The (001) surface of TaPt8 (I4/mmm) (3.9 Å film) was studied in SG4, where its work function equals 5.51 eV.

The (001) face of Ag2TeO3 (silver tellurite) (P2_1/c) (7.2 Å thick layer) was studied in MACE-MPA-0+D3(BJ) (machine-learned potential), where its surface energy equals 0.59 J m-2.

The (010) face of Sc2S3 (scandium sesquisulfide) (Fddd) (10.3 Å thick layer) was studied in DFT-PBEsol, where its E_vac − E_VBM equals 5.60 eV.

Te (tellurium) (C2) was studied in r2SCAN+D3(BJ), where its calculated energy band gap equals 0.36 eV. Measurements on Te (P3221) find a band gap of 0.33 eV.

LaGaSe2 (Pmc2_1) was studied in DFT-PBEsol, where its electron band mass equals 0.48 m_e.

The (110) face of Co2Pt2NiAl (P4mm) (7.6 Å thick layer) was studied in HSE03, where its DOS within ~0.2 eV of E_F equals 0.374 states/eV per atom and its maximum local spin moment equals 2.491 μB.

Within r2SCAN+SOC, Y6C2PS3 (C2/m) is found to have a DOS within ~0.4 eV of E_F of 0.167 states/eV per atom.

Within DFT-r2SCAN, the Ba_{La} defect in LaAu5 (P6/mmm) (site fraction 1/6) is found to have a lattice parameter a of 5.624 Å, a unit-cell parameter c of 4.663 Å, an avg. dopant–NN distance (6 neighbors) of 3.330 Å and a relative change in mean atomic volume of 0.886 %.

The Mg_{Y} (q = 0) defect in Mg3Y3AgCuZn (P-6) (periodic cell with 27 atoms) was studied in DFT-r2SCAN, where its average outward relaxation of the first-neighbor shell around the defect equals -0.040 Å and its displacement d_max of the most displaced host atom equals 0.072 Å.

Within DFT-HSE06, the Si_{Ge} defect in CuGeAsS (R3m) (site fraction 1/13) is found to have a DOS within ~0.4 eV of E_F of 0.018 states/eV per atom.

Within mBEEF, the Co_{Fe} defect in Sc3FeSi3 (C2/m) (site fraction 1/6) (remark: doubtful: it includes the strain energy of another functional's geometry) is found to have a ΔE_sub of -0.59 eV.

The (010) surface of TiIr (Cmcm) (12.2 Å film) was studied in DFT (LDA) (remark: doubtful: it includes the strain energy of another functional's geometry), where its surface energy equals 2.91 J m-2.

La2TiZnBi2O2 (P-4m2) was studied in DFT-HSE06, where its DOS within ~0.4 eV of E_F equals 0.446 states/eV per atom.

A neutral Cd vacancy (site 2 of 2) in Cd2HgSe3 (R3) (24-atom cell, from the pure elements) was studied in DFT-PBEsol, where its E_f equals 3.10 eV.

La3YO6 (Cm) was studied in DFT-r2SCAN, where its electron band mass equals 1.28 m_e.

Within PET-MAD-S 1.6 (machine-learned potential), the (11-20) face of ordered YTe0.5S0.5 (P6_3/mmc) (4.0 Å thick layer) (remark: doubtful) is found to have a surface energy of 0.78 J m-2.

Within r2SCAN+rVV10, the (010) surface of HfNbNiSi2 (C2/m) (3.8 Å film) is found to have a surface energy of 2.68 J m-2.

Mo2CoIr2Si4 (Imm2) was studied in DFT-PBEsol, where its DOS within ~0.4 eV of E_F equals 0.522 states/eV per atom and its Mo2Co3Si4–Mo2Ir3Si4 mixing energy (Imm2 endmembers as reference) equals 24.12 meV atom⁻¹.

The Ca_{Te} defect in beta-tellurium trioxide (site fraction 1/8) was studied in TM, where its ΔE_sub equals 2.96 eV.

The Mn_{Ge} (q = 0) defect in YMnGeO5 (P-1) (periodic cell with 32 atoms) was studied in DFT-r2SCAN, where its calculated largest spacing between adjacent energy levels near the Fermi level equals 0.788 eV and its calculated HOMO-LUMO gap equals 0.788 eV.

Ni2Rh2Pd (Immm) was studied in DFT-HSE06 (remark: doubtful: the cell isn't fully relaxed), where its net magnetization equals 0.98 μB/atom.

Within DFT-PBEsol, W substituting for Nb in rock-salt NbC (Fm-3m) (1 in 16) is found to have a DOS within ~0.4 eV of E_F of 0.363 states/eV per atom.

Within rVV10, the V_{Nb} (q = 0) defect (next to 4 S and 2 Se) in NbMoS2Se2 (Imm2) (periodic cell with 24 atoms) is found to have a DOS within ~0.4 eV of E_F of 0.312 states/eV per atom.

Ni4In2Sn5Bi (P-42m) was studied in DFT (LDA) (remark: doubtful: it includes the strain energy of another functional's geometry), where its Ni2InSn3–Ni2InBi3 mixing energy (P42/mcm endmembers as reference) equals 18.51 meV atom⁻¹.

The Rh_{Co} defect (next to 12 Co) in Co7Al (Fm-3m) (site fraction 1/28) was studied in DFT-r2SCAN, where its DOS within ~0.4 eV of E_F equals 0.708 states/eV per atom, its near-E_F spin polarization equals -53.03 %, its net spin magnetization integrated over the cell equals 44.88 μB and its maximum local spin moment equals 1.813 μB.

A neutral Li interstitial in BaMnS2O8 (P321) (36-atom cell, from the pure elements) was studied in DFT-PBEsol, where its E_f equals 0.24 eV.

Within r2SCAN+rVV10, the (010) face of In2CrTeO8 (Cmmm) (3.4 Å thick layer) is found to have an electron affinity of 6.12 eV.

The Ge_{Ga} defect in Ti2Ni4CdGa (P4/mmm) (site fraction 1/4) was studied in DFT-r2SCAN, where its lattice parameter a equals 4.131 Å, its unit-cell parameter c equals 6.232 Å, its avg. dopant–NN distance (8 neighbors) equals 2.474 Å and its relative change in mean atomic volume equals 0.429 %.

The Ge_{Pt} (q = 0) defect (5-fold site) in La2Pt3InGe4 (P-4m2) (periodic cell with 30 atoms) was studied in DFT-r2SCAN, where its average outward relaxation of the first-neighbor shell around the defect equals 0.093 Å and its displacement d_max of the most displaced host atom equals 0.213 Å.

Within DFT-HSE06, the Se_{Cu} defect in delafossite LaCuO2 (R-3m) (site fraction 1/8) is found to have a calculated largest spacing between adjacent energy levels near the Fermi level of 2.865 eV, a calculated HOMO-LUMO gap of 0.000 eV and a net spin magnetization integrated over the cell of 1 μB.

SrLaCuTe3 (P2_1/m) was studied in PET-OMat-S (machine-learned potential), where its bulk modulus equals 34 GPa.

The Rh_{Si} defect in Hf2Si (dihafnium silicide) (I4/mcm) (site fraction 1/8) was studied in MVS, where its DOS within ~0.4 eV of E_F equals 0.540 states/eV per atom.